First-principles data

## AcO (F-43m)
r2SCAN+rVV10 results
calculated bandgap: 0.47 eV

## Ba2Nb4O7(001) surface (I4/mmm)
DFT (r2SCAN) results
surface energy: 0.61 J/m^2

## VMo7PdAu3(001) surface (P4_2mc)
RPBE results
E_ads(H) from RPBE: -0.65 eV
ΔE_ads(CO) at the RPBE level: -1.65 eV
ΔE_H* − ΔE_CO* from RPBE: 1.01 eV

## InSnF7 (P2_1)
r2SCAN+rVV10 results
formation energy per atom: -2.77 eV atom⁻¹

## Ca10V6O25 (P1)
DFT (r2SCAN) results
calculated bandgap: 2.40 eV

## pyrochlore silver antimonate
r2SCAN, harmonic results
softest optical mode frequency at the Γ point (r2SCAN, negative for an unstable mode): -39 cm^-1
ω_max(Γ) (r2SCAN, no LO-TO splitting): 824 cm^-1
lowest r2SCAN phonon frequency at zone-boundary points q = G/2 (negative if imaginary): -32 cm^-1
frequency of the most unstable phonon mode from r2SCAN (negative, or 0 if all modes are stable): -39 cm^-1
maximum phonon frequency (r2SCAN): 845 cm^-1

## YZn2AuO4 (P-3m1)
the study of doping limits (r2SCAN, against HSE06's band edges) results
lowest Fermi level attainable by p-type doping, referenced to the VBM: 0.03 eV
depth of the n-type pinning level below the bottom of the conduction band: 1.16 eV

## Zn10Ti19O48 (P2/m)
hybrid DFT (HSE06) results
formation energy per atom: -2.73 eV atom⁻¹

## BiAl(BO3)2 (P-31c)
DFT (r2SCAN) results
elastic shear modulus: 77 GPa
Young's modulus of elasticity: 202 GPa

## Ti4GaGe (Pmma)
DFT (r2SCAN) results
average volume per atom: 15.8 Å³ per atom

## CuAu7(SeO3)8 (P-1)
hybrid DFT (HSE06) results
bandgap calculated with spin–orbit coupling (SOC): 1.79 eV

## tricadmium silicate (P4/nmm)
G0W0@r2SCAN (with r2SCAN's spin-orbit coupling added) results
calculated direct bandgap Eg,dir (G0W0 with SOC): 2.85 eV
smallest vertical gap minus band gap by single-shot GW including spin-orbit effects: 0.00 eV

## barium ditelluride (I4/mcm)
hybrid DFT (HSE06) results
calculated smallest valence-to-conduction band separation at the same k-point: 1.94 eV
bandgap calculated with spin–orbit coupling (SOC): 1.06 eV

## Nb3B2 (P4/mbm), interstitial O
MS2 results
ΔM_tot of the cell on adding one O atom: 0.00 μB

## Mg2Sn3O8 (P6_3mc)
hybrid DFT (HSE06) results
average volume per atom: 12.1 Å³ per atom

## Ga3Al5O12 (Imma), ion: Cu, by: interstitial, directions: 1
a learned potential (on structures that it relaxed and DFT didn't) results
MLIP migration barrier of interstitial Cu along the lowest-energy path: 3.61 eV

## Ni5Ir2Zn(101) surface (P4/mmm)
DFT (r2SCAN) results
surface energy: 2.31 J/m^2

## PbGe2O5 (P2_1/c), nitrogen on the oxygen site
the study of a defect in DD-RSH-CAM (with r2SCAN's lattice and size correction) results
donor ionisation energy EC − ED calculated with DD-RSH-CAM: 4.47 eV
EA − E_VBM of the defect (DD-RSH-CAM): 2.47 eV
depth of the deepest CTL from the closest band edge (DD-RSH-CAM functional): 2.47 eV

## MgGaS2Cl (P-3m1), without spin polarization
r2SCAN+rVV10 results
formation energy per atom: -1.42 eV atom⁻¹

## Li2H4TeO6 (C2/m)
r2SCAN+rVV10 results
formation energy per atom: -1.43 eV atom⁻¹

## LiZr3Pd2N (Fd-3m)
DFT (r2SCAN) results
net magnetization: 0.00 μB/atom

## Y2Ni3Si6 (P-3m1)
DFT (r2SCAN) results
mass per unit volume: 5.10 g cm⁻³
signed distance to the hull of all other phases (positive above): 73 meV/atom
cohesive energy Ec: 5.24 eV atom⁻¹
electronic density of states at the Fermi level N(EF): 0.20 per eV per atom

## Rb2Mg7Mo12O32 (P-3m1)
DFT (r2SCAN) results
elongation of the equilibrium crystal shape: 1
degree of flatness of the equilibrium particle shape: 4.48
Wulff area ratio A_{hkl}/A_total for the dominant form: 71 %
weighted surface energy γ̄ (Wulff shape): 0.56 J/m^2
formation energy at a particle size of 5 nm: -2.262 eV atom⁻¹

## ScAg3Hg2(001) surface (C2/m)
DFT (r2SCAN) results
surface energy: 0.57 J/m^2

## Zr2Se3(10-1) surface (C2/m)
RPBE results
E_ads(H) from RPBE: 0.40 eV
ΔE_ads(OH) at the RPBE level: -0.90 eV
ΔE_H* − ΔE_OH* from RPBE: 1.30 eV

## GdHf6NbO16 (P1)
hybrid DFT (HSE06) results
calculated bandgap: 4.74 eV

## CuHg2Be2GaTe6 (P2_1)
HSE06 with spin-orbit coupling results
calculated bandgap: 1.22 eV

## YAgThTe4 (P2_1/m)
r2SCAN+D4 results
mass per unit volume: 6.40 g cm⁻³

## CoNi4Be5 (R-3m), slab: large
RPBE results
E_ads(H) from RPBE: -0.70 eV

## Cu2InGaTe4 (I-42m)
HSEsol results
calculated smallest valence-to-conduction band separation at the same k-point: 0.85 eV
bandgap calculated with spin–orbit coupling (SOC): 0.58 eV
mass per unit volume: 6.10 g cm⁻³
signed distance to the hull of all other phases (positive above): 4 meV/atom
measured: Cu2InGaTe4 (alloy, I-42d): band gap = 1.27 eV (film, optical absorption)

## Sc2ZrN3 (P63/mmc)
DFT (r2SCAN) results
formation energy per atom: -2.09 eV atom⁻¹

## Mg8Cd16Zn7PdO32 (C2/m)
r2SCANh results
average volume per atom: 11.3 Å³ per atom